Calculated properties

LuVHg (space group I4mm) by GGA-PBE (remark: not the ground state) => mean density of states in a window of roughly ±0.2 eV centred on E_F 0.944 states/eV per atom, mean Fermi speed 2.094 10⁵ m/s, spin polarization around the Fermi energy 27.37 %, largest single-site spin moment (m_max) 2.473 Bohr magnetons
Na6PBi (space group P-6m2) by HSEsol => computed band gap 0.33 eV
Ga6P5As (space group No. 115) by PET-MAD-S 1.6 (machine-learned potential) => cell volume per atom 20.6 A^3/atom
SnGeSiO6 (space group No. 3) by rigid-ion Morse (force field) (remark: without LO-TO splitting) => top zone-centre optical mode 1050 cm-1
HfZr2SiO8 (space group C2/m) by r²SCAN => density 6.290 g/cm3, average nearest-neighbour interatomic distance 1.914 angstrom, unit-cell parameter a 9.247 angstrom, b 6.234 angstrom, c 4.735 angstrom, lattice angle β of the conventional cell 90.03 deg
K2OsMoO6 (potassium osmium molybdenum oxide) (space group No. 123) by GGA-PBE => bulk elastic modulus 189 GPa
tungsten triselenide (WSe3) (space group No. 130) by GGA-PBEsol => computed E_g^dir 0.354 eV
1T-titanium(IV) telluride, +3% biaxial strain in the (0001) plane by r2SCAN+rVV10 => mean density of states in a window of roughly ±0.2 eV centred on E_F 0.391 states/eV per atom, mean Fermi speed 3.577 10⁵ m/s, energy difference ΔE with respect to the unstrained lattice 12.89 meV atom⁻¹, average in-plane stress (tensile positive) 2.551 GPa
In2PAs (space group No. 115), +0.5% biaxial strain in the (001) plane by GGA-PBEsol => energy difference ΔE with respect to the unstrained lattice 0.234 meV atom⁻¹, average in-plane stress (tensile positive) 0.405 GPa
HfTiGe2 (space group P21/m) by SevenNet-l3i5 (machine-learned potential) => formation energy from the elements -0.63 eV atom⁻¹
AlGa3O6 (aluminum gallium oxide) (space group No. 146) by r²SCAN => hole effective mass (harmonic mean over directions) 1.460 m_e
B1 lead sulphide, -0.75% uniaxial strain along [001] by GGA-PBE => cell volume per atom 27.3 A^3/atom [experiment: unstrained PbS (Fm-3m): volume = 25.98 Å³/atom (200 K, diffraction)]